Simulation summary

We ran rVV10 on C20H16Br2 (space group #2) (at p = 1.5 GPa) and found that its volume is 9.4 Å^3/atom. As measured, C20H16Br2 (P-1) at ambient pressure has a volume of 10.60 Å³/atom (133 K, diffraction).

We ran AM05 on wurtzite HgSe and found that its volume is 29.7 Å^3/atom. Experiment gives HgSe (F-43m) a volume of 28.07 Å³/atom (diffraction).

We ran rVV10 on hexagonal W2N3 and found that its volume is 11.5 Å^3/atom.

When Al6P2AsSb3 (space group #156) is calculated with PBEsol+D3(BJ), the volume is 24.7 Å^3/atom.

We ran rigid-ion Morse (force field) on ilmenite-type SnMgO3 (space group #148) and found that its volume is 11.5 Å^3/atom.

When Rb3MnO4 (space group I-42m) (at 1 GPa) is calculated with PET-OMat-S (machine-learned potential), the volume is 21.1 Å^3/atom.

We ran HISS on InCu6Ba2 (space group #164) and found that its volume is 21.3 Å^3/atom.

When ordered CdAl0.5In1.5Se4 (space group #166) is calculated with MACE-MPA-0+D3(BJ) (machine-learned potential), the volume is 25.4 Å^3/atom.

When La2Fe4AsPN2 (space group Amm2) (spins ferromagnetic) is calculated with vdW-DF2, the volume is 15.2 Å^3/atom.

We ran MACE-MPA-0 (machine-learned potential) on Al3Rh5 (space group #65) and found that its volume is 13.9 Å^3/atom.

When Mo3SnSSe7 (space group #6) is calculated with GFN1-xTB (tight binding) (remark: doubtful: it relaxed to a cell whose proportions differ from the given one's by over 8%), the volume is 20.0 Å^3/atom.

When YMg4Eu3 (space group #123) is calculated with r2SCAN, the volume is 31.3 Å^3/atom.

When ScAsTe (space group #129) is calculated with SCAN+rVV10, the volume is 21.9 Å^3/atom.

We ran LDA on CdCu2GeTe4 (space group #121) and found that its volume is 27.2 Å^3/atom.

We ran PET-OMat-S (machine-learned potential) on K2UBr6 (space group Fm-3m) and found that its volume is 38.1 Å^3/atom.

We ran rev-vdW-DF2 on Hf3S3Se2Te (space group #156) and found that its volume is 24.1 Å^3/atom.